First-principles data

AuCuSn2 (P3m1), -2% uniaxial deformation along [0001] by r²SCAN+D3(BJ) -> theoretical band gap 0.0 eV
rhombohedral Sb (R-3m), +6.75% shear, axes [0001] and [1-100] by PBEsol+D3 -> theoretical band gap 0.0 eV; vs observed: unstrained Sb (amorphous): band gap 0.1 eV
YIn2AlO6 (R3) by PBE -> theoretical band gap 2.6 eV
NbMo3 (Cmmm) by TPSS -> theoretical band gap 0.0 eV
GeP, sheet, -0.5% biaxial strain in its plane by PBE0@PBE -> theoretical band gap 3.0 eV
SnSb2Te4, 2D sheet by HSE06 (remark: doubtful: the step to a band edge, which was taken from another method's bands, may not hold here) -> theoretical band gap 0.8 eV
hexagonal GeSb4Te7 (P-3m1) by HSE06@PBE (remark: doubtful: the step to a band edge, which was taken from another method's bands, may not hold here) -> theoretical band gap 0.3 eV; vs observed: GeSb4Te7 (amorphous): optical gap 0.5 eV (film, optical transmission)
W3MoO12 (I4mm), under 2 GPa by HSE06@PBE -> theoretical band gap 2.0 eV
GaAlO3 (R3) by PBEsol -> theoretical band gap 3.5 eV; vs observed: GaAlO3 (alloy, R-3c): band gap 6.45 eV (film, XPS energy-loss onset)
SrLaFeTiO6 (F-43m), +1.5% strain along the [111] axis, no transverse cell relaxation by LAK -> theoretical band gap 0.0 eV
Ga2CS (R3m), -1% uniaxial deformation along [0001] by HSE06@PBE -> theoretical band gap 1.7 eV
CoCl2, sheet, +1.5% uniaxial strain along a shortest lattice vector, other dimensions held by PBEsol -> theoretical band gap 0.0 eV